Simulation summary

Within r²SCAN, cubic Zn6Ni8Ca7Ge8 (Fm-3m) is found to have an atomic volume of 17.7 A^3/atom.
orthorhombic PdBaS2 (Cmcm) was studied in GGA-PBE, where its atomic volume equals 26.2 A^3/atom.
Within r²SCAN, hexagonal SnRhHf (P-62m) is found to have an atomic volume of 18.7 A^3/atom.
Within r2SCAN+U, Cs5CoCl4F4 (P4/mmm) is found to have an atomic volume of 26.7 A^3/atom.
SiO2 (I4/m) was studied in r²SCAN, where its atomic volume equals 19.5 A^3/atom. In experiments on SiO2 (P3221), the volume is 12.58 Å³/atom (298 K, diffraction).
Within r2SCAN+rVV10, hexagonal RhSeCl (P63mc) is found to have an atomic volume of 20.8 A^3/atom.
Within r²SCAN, wolframite-type MgWO4 (P2/c) is found to have an atomic volume of 10.9 A^3/atom. As measured, MgWO4 (P2/c) has a volume of 11.00 Å³/atom (diffraction).
Within GGA-PBE, tetragonal ThAsTe (I4/mmm) is found to have an atomic volume of 27.4 A^3/atom.
monoclinic Pb29O50 (Pm) (spin-paired calculation) was studied in r2SCAN+rVV10, where its atomic volume equals 16.7 A^3/atom.
KMnO2 (Pmmn) was studied in r2SCANh, where its atomic volume equals 13.1 A^3/atom.
rhombohedral PdNi3Li2Ge2 (R3m) was studied in r²SCAN, where its atomic volume equals 11.8 A^3/atom.
Tl3TaO4 (P21) was studied in HSE, where its atomic volume equals 23.6 A^3/atom.